DFT results

Task: estimate the r2SCAN+rVV10 result for GaInTe (P2_1/m).
Answer: average volume per atom 28.5 Å³/atom

Task: estimate the r2SCAN+rVV10 result for Ba2Bi3Ca2 (C2/m).
Answer: mass density 5.80 g/cm3, ΔE vs. competing phases 45 meV atom⁻¹ and E_coh 3.46 eV atom⁻¹

Task: estimate the r2SCAN+U+rVV10 result for CrP2O7 (P21).
Answer: mass density 3.10 g/cm3 and ΔE vs. competing phases 29 meV atom⁻¹

Task: estimate the r2SCAN+rVV10 result for antifluorite Na2O.
Answer: average volume per atom 13.7 Å³/atom
As measured, it has a volume of 14.25 Å³/atom (diffraction).

Q: What does G0W0 from r2SCAN (with r2SCAN's spin-orbit coupling added) give for In2Se4Te (I4/m)?
A: The computed G0W0+SOC direct band gap is 2.43 eV and the lowest direct bandgap relative to the fundamental bandgap (one-shot GW with spin-orbit interaction) is 0.17 eV.

Task: estimate the r2SCAN+U result for the (010) surface of wolframite-type MgWO4 (P2/c).
Answer: surface energy σ 0.67 J/m2

Task: estimate the r2SCAN meta-GGA result for the (111) face of Pt5SiY (P4/mmm).
Answer: work function Φ 4.58 eV

Q: What does r2SCAN meta-GGA give for CdIn4Ni (I4/mcm)?
A: The average volume per atom is 21.4 Å³/atom.

Q: What does r2SCAN meta-GGA give for CuErPt2 (P4/mmm)?
A: The bulk elastic modulus is 166 GPa.

Task: estimate the r2SCAN meta-GGA result for the (51-1) face of Au2HgPd8 (C2/m).
Answer: work function Φ 5.16 eV

Task: estimate the HSE06 hybrid DFT result for O2SnSr (Pmmn).
Answer: computed minimum direct band gap 1.89 eV and computed Eg (with SOC) 1.79 eV

Q: What does r2SCAN meta-GGA give for the (100) surface of MgGa2GeN4 (Pmn21)?
A: The surface energy σ is 1.94 J/m2.